Calculated properties

tetragonal Al2BaGe2 (space group I4/mmm); r2SCAN; logarithmic mean energy of the phonons that couple in r2SCAN: 12.7 meV; product of λ and the phonons' mean square energy in r2SCAN: 123 meV²
orthorhombic SnAs2 (space group Pbam); HSE06; energy of formation: -0.04 eV/atom
Cs3AgMgSe2I2 (space group I-4m2), (001) surface; r2SCAN; surface energy: 0.25 J/m2
cubic BAsO3 (space group Pa-3); r2SCAN; volume: 11.9 Å³/atom
tetragonal Al3Ga2CuW2 (space group P-4m2); revTPSS; net moment: 0.00 μB/atom
rhombohedral InCdAu (space group R-3m); r2SCAN; shear modulus: 17 GPa; Young's modulus: 47 GPa
Rb24Th12Se37 (space group P1); r2SCAN+rVV10; shear modulus: 15 GPa; Young's modulus: 39 GPa
Tl2BiInS4 (space group R-3m); HSE06, on the structure from r2SCAN, of the electrons alone, at long wavelengths; refractive index in HSE06: 3.172; birefringence in HSE06: 0.128
rock-salt lead(II) telluride (space group Fm-3m); HSE06; volume: 34.7 Å³/atom; vs measured: volume = 33.36 Å³/atom (120 K, diffraction)
monoclinic YLiGe2Se4 (space group Cm), (0 1 0) slab; r2SCAN; surface energy: 0.46 J/m2
Ba10HgPtV6O24 (space group P3); r2SCAN+U; energy above competing phases: 37 meV/atom
cubic In2RhRu (space group Fm-3m); r2SCAN+rVV10; volume: 16.2 Å³/atom